CaSiTe3 in R3m | r2SCAN+rVV10 (remark: doubtful: it includes the strain energy of another functional's geometry) | E_form -0.47 eV/atom
Hf4ZrSe10 in C2/m, freestanding sheet, 1 layer | DFT-LDA (remark: doubtful: it includes the strain energy of another functional's geometry) | E_form -1.31 eV/atom
MgAl in R-3m | PET-OMat-S (machine-learned potential) | E_form 0.04 eV/atom
NbSeTe in P-3m1, freestanding sheet, 1 layer | r2SCAN meta-GGA (remark: doubtful: it includes the strain energy of another functional's geometry) | E_form -0.73 eV/atom
bismuth telluride in R-3m | DFT (PBE) (remark: doubtful: it includes the strain energy of another functional's geometry) | E_form -0.22 eV/atom [expt.: formation enthalpy -77.4 kJ/mol (298 K)]
Fe2Co5 in C2/m | DFT (PBE) (remark: doubtful: it includes the strain energy of another functional's geometry) | E_form 0.04 eV/atom
strontium disilicide in P4_332 | WC (remark: doubtful: it includes the strain energy of another functional's geometry) | E_form -0.41 eV/atom [expt.: SrSi2 (I41/amd): formation enthalpy -120.9 kJ/mol (298 K, Knudsen effusion mass spectrometry and weight loss)]
HfTiO4 in P21/m | DFT (PBEsol) | E_form -3.29 eV/atom [expt.: HfTiO4 (orthorhombic alpha-PbO2 type, disordered, Pbcn): formation enthalpy -2034 kJ/mol (powder, 298 K, oxide-melt solution calorimetry with tabulated oxide enthalpies)]
TiW4 in Fmmm | DFT (PBE) (remark: doubtful: it includes the strain energy of another functional's geometry) | E_form -0.01 eV/atom
SnSTe in P3m1, freestanding sheet, 1 layer | r2SCAN+D3(BJ) (remark: doubtful: it includes the strain energy of another functional's geometry) | E_form -0.19 eV/atom
HfTi2N3 in I4/mmm | DFT (PBEsol) | E_form -1.93 eV/atom
Hf2TiN2 in P2/m | DFT (PBEsol) | E_form -1.58 eV/atom
MnCo3 in P4/mmm | DFT (PBEsol) | E_form 0.10 eV/atom
2H-tungsten disulfide in P6_3/mmc | PET-OMat-S (machine-learned potential) (remark: doubtful: it includes the strain energy of another functional's geometry) | E_form -0.81 eV/atom [expt.: formation enthalpy -62 kcal/mol (298 K)]
IGZO in Imma | r2SCAN+D4 | E_form -1.90 eV/atom
Ba3SrCl8 in Pm-3m | DFT-LDA | E_form -2.96 eV/atom